Computed values

crystal  space group  system  theory  remark  result  experiment
Ba₂PbSn₃O₉  P4/mmm  at p = 10 GPa  mBJ  -  me* 0.32 mₑ  -
ZnSe (zinc(II) selenide)  P6₃mc  cell parameters taken from ZnS  SevenNet-0 (machine-learned potential)  -  C44 13.70 GPa  -
S  P3221  -  DFT (PBE)  doubtful: the cell is unstable against strain in DFT  C11 -0.55 GPa; C12 -4.77 GPa; C13 0.81 GPa; C33 94.79 GPa; C44 2.43 GPa; Voigt–Reuss–Hill shear modulus 4.10 GPa  S (orthorhombic, Fddd): shear modulus 5.3 GPa (single crystal, 298 K, isotropic average)
CdSc4Te7  P-3m1  on the lattice of GeSc4Te7  PBE0  -  calculated minimum vertical band gap 2.630 eV  -
Pb2CGe  Pmn21  -  PBEsol+D3  doubtful: it includes the strain energy of another functional's geometry  formation energy from the elements 0.9 eV atom⁻¹  -
Ta3VO10  Pm  at 6 GPa  DFT (LDA)  -  a 6.373 Å; b 3.649 Å; c-axis lattice parameter 7.461 Å; theoretical density 7.305 g/cm^3; nearest-neighbor distance averaged over all atoms 1.853 Å; minimum first-shell distance around V 1.667 Å  -
FeCoNi₂  F4̄3m  at p = 9 GPa  TPSS  -  net magnetic moment μ 1.4 μB/atom  -
CdS (cadmium(II) sulfide)  P6₃mc  cell parameters taken from CdSe  DFT (r2SCAN)  -  Voigt–Reuss–Hill shear modulus 19.17 GPa; E_VRH 48.03 GPa; C11 59.72 GPa; C12 21.64 GPa; C13 15.96 GPa  unstrained CdS (P63mc): Young's modulus 45 GPa, C13 47.3 GPa; unstrained CdS (hexagonal, P63mc): shear modulus 15 GPa (293 K, polycrystal average from single-crystal data), C12 52.08 GPa (single crystal, 298 K); unstrained CdS (wurtzite, P63mc): C11 84.3 GPa
Cu₃NiAl₄  R3  -  PET-OMat-S (machine-learned potential)  without LO-TO splitting  highest-frequency Γ mode without LO–TO splitting 355 1/cm  -
ordered Sn₀.₅Si₀.₅O₂  Cmmm  -  DFT (PBE)  -  Debye temperature derived from elastic moduli 706.2 K  -
CrSn2  P6422  -  PW91  not the ground state; doubtful  electron spin polarization in an energy window around EF 13.14 %  -
CsCl-type CoTi  -  -  RPBE  doubtful: it includes the strain energy of another functional's geometry  formation energy from the elements -0.4 eV atom⁻¹  formation enthalpy -82.6 kJ/mol (298 K, direct synthesis calorimetry)